Computed values

Formula & Space group & Case & Method & Remark & Result & experimental value \\
\hline
AgCuGa$_{2}$O$_{4}$ & No. 187 & - & HSE06 & - & calculated largest spacing between adjacent energy levels near the Fermi level 1.858 eV; calculated HOMO-LUMO energy gap ΔE$_{HL}$ 1.858 eV & - \\
Ga$_{2}$S$_{3}$ (gallium sesquisulfide) & No. 44 & (110) facet, 13.7 Å film & r²SCAN & - & VBM depth below vacuum 6.7 eV & - \\
alpha-tin(II) sulfide & No. 62 & - & rVV10 & - & V/N 26 Å3/atom & volume = 24.19 Å³/atom (diffraction) \\
Sn$_{2}$SiGeO$_{8}$ & No. 71 & - & GGA-PBEsol & - & alloy formation enthalpy from the Cmmm parent compounds SnGeO$_{4}$ and SnSiO$_{4}$ 2.774 meV/atom; hole conductivity effective mass (directional harmonic mean) 1.370 m0 & - \\
rock-salt caesium chloride & - & - & PBEsol+D3(BJ) & - & formation energy from the elements -2.2 eV atom⁻¹ & CsCl (Pm-3m): formation enthalpy = -442.8 kJ/mol (298 K) \\
CoCu2Al & R-3m & neutral Cu vacancy, 36-atom cell & r²SCAN & - & electronic DOS in a window of about ±0.4 eV centered on the Fermi energy 0.485 states/eV per atom; spin polarization near the Fermi level -36.93 %; net magnetic moment of the simulation cell (spin only) 16.45 Bohr magnetons; largest atomic spin magnetic moment 2.003 Bohr magnetons & - \\
HfS$_{2}$ (hafnium disulphide) & - & free-standing 2D crystal & LDA & - & cell parameter a 3.576 Å; ⟨d$_{NN}$⟩ 2.516 Å; geometric thickness (center to center of the outermost atoms) 2.877 Å; average distance d$_{avg}$ from S to the 3 nearest atoms 2.516 Å & - \\
ordered TiSi$_{0.5}$Ge$_{0.5}$ & No. 12 & - & LDA & - & bulk modulus 139 GPa & - \\
AlGaO3 & R3c & neutral Al vacancy, 40-atom cell & LDA & - & net magnetic moment of the simulation cell (spin only) 3 Bohr magnetons; largest atomic spin magnetic moment 0.321 Bohr magnetons & - \\
A15 Zr$_{3}$Au & No. 223 & neutral interstitial carbon (C$_\text{i}$), 32-atom cell, Zr-rich & r²SCAN & - & energy of formation 1.2 eV & - \\
TiCoNi$_{2}$Al$_{2}$ & No. 38 & neutral aluminum vacancy (V$_\text{Al}$) (next to 4 Al, 4 Co, 4 Ni and 2 Ti), 24-atom cell, from the pure elements & GGA-PBEsol & - & energy of formation 3.1 eV & - \\
(110) ZrTaSi$_{4}$ surface & No. 22 & 4.3 Å film & GGA-PBEsol & - & ⟨d$_{NN}$⟩ 2.531 Å; height difference between the highest and lowest nuclei in the film 2.369 Å; minimum interatomic distance 2.470 Å & - \\
rutile-type zirconium oxide & No. 136 & neutral interstitial nitrogen (N$_\text{i}$), 24-atom cell, O-rich & GGA-PBEsol & doubtful: it includes the strain energy of another functional's geometry & energy of formation 3.9 eV & - \\
(010) Li$_{2}$GaAlO$_{4}$ surface & No. 12 & 7.1 Å film & GGA-PBEsol & - & VBM depth below vacuum 5.8 eV & - \\
L12 TaCo$_{3}$ & No. 221 & - & GGA-PBEsol & - & formation energy from the elements -0.3 eV atom⁻¹ & - \\
Zr (zirconium) & - & (111)-oriented film, about 10 Å thick, with Ta for the outermost Zr & RPBE & - & electronic DOS in a window of about ±0.2 eV centered on the Fermi energy 1.837 states/eV per atom & - \\